First-principles data

At the PBEsol level, TbPtAs (No. 216) shows a net magnetic moment of 2.00 μB per atom.
According to PBEsol, Hf₃Pb (No. 63) has a density of states within about 0.2 eV of the Fermi level of 0.782 states/eV per atom.
At the r2SCAN level, YAgAl (P-62m) shows a density of 5.829 g/cm³, a mean distance to the nearest neighbour of 2.836 Å, a lattice constant a of 7.227 Å, a lattice constant c of 4.228 Å and a shortest distance from Ag to another atom of 2.713 Å.
At the TPSS level, Zr₂WRu₃Si₃ (No. 38) shows a density of states within about 0.2 eV of the Fermi level of 0.566 states/eV per atom.
According to PET-OMat-S (machine-learned potential), B2 AgCd (biaxial ε∥ = +1.5%, (001) plane) has a volume of 19.6 Å³ per atom. Experimentally, unstrained AgCd (Pm-3m) has a volume of 18.46 Å³/atom (diffraction).
At the LDA (VWN) level, Rh (rhodium metal) (No. 225) shows a density of states within about 0.2 eV of the Fermi level of 1.281 states/eV per atom and a mean Fermi velocity of 6.243 10⁵ m/s.
At the r2SCAN level, Rh6Pt (C2/m) shows a density of states within about 0.2 eV of the Fermi level of 1.347 states/eV per atom.
At the HSEsol+SOC level, Sr₂LiAuIn₄ (No. 38) shows a calculated band gap of 0.00 eV.